Computed values

rev-vdW-DF2 gives YAg₂Ga₂ (space group I4/mmm) an average volume per atom of 19.9 A^3/atom.
HSE06 predicts that K2PbHfTe4 (space group P2/m) (at 1 GPa) has an average volume per atom of 34.2 A^3/atom.
SevenNet-0 (machine-learned potential) gives KCO2H (space group Cmcm) an average volume per atom of 14.6 A^3/atom.
PBEsol predicts that Ca₃AlN₃ (space group P4/mmm) has an average volume per atom of 15.8 A^3/atom.
SevenNet-l3i5 (machine-learned potential) gives CaF2-type PtAl₂ (+2.4% uniaxial strain along [111]) an average volume per atom of 17.6 A^3/atom. As measured, unstrained PtAl2 (Fm-3m) has a volume of 17.20 Å³/atom (diffraction).
OFR2 gives Ga2Al2PAs3 (space group Fmm2) (-1.5% biaxial strain in the (001) plane) an average volume per atom of 21.6 A^3/atom.
HISS gives Rh2CuAl (space group P4mm) an average volume per atom of 12.9 A^3/atom.
WC predicts that LaFeSi3 (space group I4mm) has an average volume per atom of 16.7 A^3/atom.
HSE06 predicts that FeB-type TiSi (space group Pnma) has an average volume per atom of 14.6 A^3/atom.
BEEF-vdW predicts that BaAcO₂I (space group I4mm) has an average volume per atom of 28.5 A^3/atom.
rVV10 gives CdSbP (space group P3m1) an average volume per atom of 24.9 A^3/atom.
r²SCAN gives ZrRuCoSi₂ (space group I4̄m2) an average volume per atom of 14.4 A^3/atom.
r2SCAN+rVV10 gives Zr₄Cr (space group R3̄m) an average volume per atom of 20.4 A^3/atom.
PBEsol gives Nb4VGe (space group Amm2) an average volume per atom of 16.3 A^3/atom.
PET-OMat-S (machine-learned potential) gives Ti₃ZnC (space group P6₃/mmc) an average volume per atom of 14.3 A^3/atom.
Stillinger-Weber (force field) gives ordered Cd₀.₂₅Hg₀.₂₅Zn₀.₅S (space group Cm) (-1.5% uniaxial strain along [010]) an average volume per atom of 22.1 A^3/atom.
HISS predicts that Cd8S2Te5Se (space group P1) has an average volume per atom of 31.3 A^3/atom.
HSE03 gives V₃FeO₆ (space group R3) an average volume per atom of 10.2 A^3/atom.
rSCAN gives Mg3Sr (space group Fm-3m) an average volume per atom of 28.5 A^3/atom.
r²SCAN gives Ti2AgAl3 (space group Cmmm) (+1.5% biaxial strain in the (010) plane) an average volume per atom of 16.3 A^3/atom.
PET-MAD-S 1.6 (machine-learned potential) gives BAl₂P₂Sb (space group P3m1) an average volume per atom of 19.9 A^3/atom.
BEEF-vdW gives Sn₆SiC (space group P3m1) (-0.75% biaxial strain in the (0001) plane) an average volume per atom of 29.6 A^3/atom.
r²SCAN predicts that ordered PbS₀.₄Se₀.₆ (space group Immm) has an average volume per atom of 28.3 A^3/atom.
r²SCAN predicts that ScGe (space group P2₁/m) has an average volume per atom of 19.1 A^3/atom.
r²SCAN gives Fr₂NbSeI₅ (space group I4mm) an average volume per atom of 44.2 A^3/atom.
PBEsol predicts that TiNbSi (space group I4mm) has an average volume per atom of 15.5 A^3/atom.
PBEsol gives BP (space group P6̄m2) an average volume per atom of 10.2 A^3/atom. Experiment gives BP (F-43m) a volume of 11.68 Å³/atom (diffraction).
r2SCAN+SOC gives ordered ScP₀.₂₅As₀.₂₅Sb₀.₅ (space group P2/m) an average volume per atom of 22.4 A^3/atom.
SCAN+rVV10 gives IO₂F (space group Cc) an average volume per atom of 14.9 A^3/atom.
PBEsol predicts that ordered PbSe₀.₅S₀.₅ (space group C2/m) has an average volume per atom of 27.0 A^3/atom.
r²SCAN predicts that BaAuGa₂Al (space group I4̄m2) has an average volume per atom of 22.5 A^3/atom.
vdW-DF-C09 predicts that Sc₂AlN₃ (space group I4/mmm) has an average volume per atom of 10.4 A^3/atom.